Compound & Symmetry & System & Functional & Remark & Result & experimental value \\
\hline
ordered MoS1.5Se0.5 & P-3m1 & - & PBE+D3(BJ) & - & cell length a 3.179 Å; unit-cell edge length c 24.47 Å; mass density 5.693 g cm⁻³; mean nearest-neighbour distance 2.422 Å; shortest Mo–X distance (X in the first shell) 2.398 Å; longest Mo–X distance (X = first-shell neighbor) 2.516 Å & - \\
Ti3SrBa2O9 & Cmmm & +1% biaxial strain parallel to (001) & PBEsol & - & volume 12.4 Å³/atom & - \\
ordered Si0.5Ge0.5O2 & Cmmm & - & HSE03 & - & calculated E_gap 4.41 eV & - \\
InTe & P63/mmc & uniaxial [11-20] strain of +1.5%, laterally clamped & PBE+D3(BJ) & - & calculated min. direct gap 0.201 eV & InTe (P63/mmc): band gap = 2.1 eV (film, 1 layer, scanning tunnelling spectroscopy) \\
H2PbFe2As2O10 & C2/m & -3% biaxial strain in the (100) plane, other dimensions held & PET-OMat-S (machine-learned potential) & - & E(ε) − E(0) 15.17 meV atom⁻¹; mean in-plane stress σ_∥ (positive = tensile) -7.318 GPa & - \\
Na5LiF6 & C2/m & - & PBEsol & doubtful & hole conductivity effective mass (directional harmonic mean) 2.463 m_e & - \\
MoZrHf2O8 & Pmm2 & - & PET-OMat-S (machine-learned potential) & - & volume 11.0 Å³/atom & - \\
Cr3WO8 & Pm & - & MACE-MPA-0 (machine-learned potential) & without LO-TO splitting & top zone-centre optical mode 676 cm⁻¹ & - \\